Formula  Space group  System  Method  Remark  Result  experimental value
Zr2TaNbS4Se4  -  2D slab  PBEsol  doubtful  DOS near EF (about ±0.2 eV) 0.464 states/eV per atom  -
ordered Cd0.25Zn0.75Se  P-43m  -  HSE06@PBE  -  computed minimum vertical band gap 2.030 eV  Cd0.25Zn0.75Se (alloy, F-43m): band gap = 2.46 eV (film, 15 K, photoluminescence)
Na2ZnNbO4  P-6m2  -  SevenNet-l3i5 (machine-learned potential)  -  polycrystalline shear modulus in the Voigt-Reuss-Hill approximation 15.43 GPa; VRH Young's modulus 42.76 GPa; elastic modulus C11 134.9 GPa; elastic modulus C12 122.6 GPa; elastic modulus C13 32.63 GPa; elastic modulus C33 50.44 GPa  -
NiSe  F-43m  fixed CuSe cell  PET-OMat-S (machine-learned potential)  -  vL (polycrystal) 3.334 km/s; transverse acoustic velocity vT in polycrystalline form 1.300 km/s; Debye temperature from elastic wave velocities 159.7 K  -